{"compound": "orthorhombic Pd4Pt2Ge3", "space_group": "#38", "method": "r²SCAN", "computed band gap [eV]": 0.0}
{"compound": "orthorhombic YMoO3", "space_group": "#62", "method": "HSE06", "remark": "not the ground state", "mean atomic volume [Å³ per atom]": 12}
{"compound": "PbZn3Se3Te", "space_group": "P3m1", "method": "BEEF-vdW", "remark": "without LO-TO splitting", "highest phonon wavenumber at q = 0 (without LO–TO splitting) [1/cm]": 193}
{"compound": "RuPt", "space_group": "Pmmn", "method": "r²SCAN+SOC", "computed band gap [eV]": 0.0}
{"compound": "monoclinic WNb4", "space_group": "#12", "method": "PET-OMAD-S (machine-learned potential)", "formation energy from the elements [eV atom⁻¹]": 0.0}
{"compound": "SrRh2As2", "space_group": "I4/mmm", "system": "+2.4% uniaxial strain along [001]", "method": "r²SCAN", "remark": "without LO-TO splitting", "highest phonon wavenumber at q = 0 (without LO–TO splitting) [1/cm]": 249}
{"compound": "GaAl6As7", "space_group": "R3m", "method": "PET-OMat-S (machine-learned potential)", "remark": "without LO-TO splitting", "highest phonon wavenumber at q = 0 (without LO–TO splitting) [1/cm]": 376}
{"compound": "trigonal BaInAlGe2", "space_group": "#156", "method": "MACE-MPA-0 (machine-learned potential)", "mean atomic volume [Å³ per atom]": 27}
{"compound": "ZrNiSi", "space_group": "I4/mmm", "method": "MACE-MPA-0 (machine-learned potential)", "bulk elastic modulus [GPa]": 165}
{"compound": "CuInTe2", "space_group": "I-42d", "method": "HSE06", "formation energy from the elements [eV atom⁻¹]": -0.4, "experiment": "formation enthalpy = -107.1 kJ/mol"}
{"compound": "monoclinic GaAl5Sb5As", "space_group": "#8", "method": "PET-OMAD-S (machine-learned potential)", "remark": "without LO-TO splitting", "highest phonon wavenumber at q = 0 (without LO–TO splitting) [1/cm]": 341}
{"compound": "ScNbV4", "space_group": "F-43m", "method": "r²SCAN", "density [g/cm³]": 6.021, "average nearest-neighbor distance [Å]": 2.699, "lattice parameter along the a axis [Å]": 7.223, "Nb-site bond length averaged over the 16 nearest neighbours [Å]": 3.028}
{"compound": "tetragonal ScNaTe2", "space_group": "#113", "method": "DD-r²SCANH", "computed band gap [eV]": 1.5, "experiment": "ScNaTe2 (R-3m): band gap = 1.2 eV (powder, optical absorption)"}
{"compound": "tetragonal Zr2CuSn", "space_group": "#123", "method": "HSE12s", "softest optical mode frequency at q = 0 (negative if unstable) [1/cm]": 91.60}
{"compound": "rhombohedral Cd4ZnSTe4", "space_group": "#160", "method": "PBEsol", "softest optical mode frequency at q = 0 (negative if unstable) [1/cm]": 21.58, "average κL at 300 K [W m-1 K-1]": 3.631, "κph(300 K) perpendicular to the c axis [W m-1 K-1]": 3.790, "orientation-averaged phonon thermal conductivity at 300 K for isotopically pure material [W m-1 K-1]": 3.682}
{"compound": "Sr3PbSe4", "space_group": "P4/mmm", "system": "-0.5% biaxial strain in the (001) plane", "method": "r²SCAN+rVV10", "energy difference ΔE with respect to the unstrained lattice [meV/atom]": 0.615, "average of the two in-plane principal stresses (tension taken as positive) [GPa]": -0.662}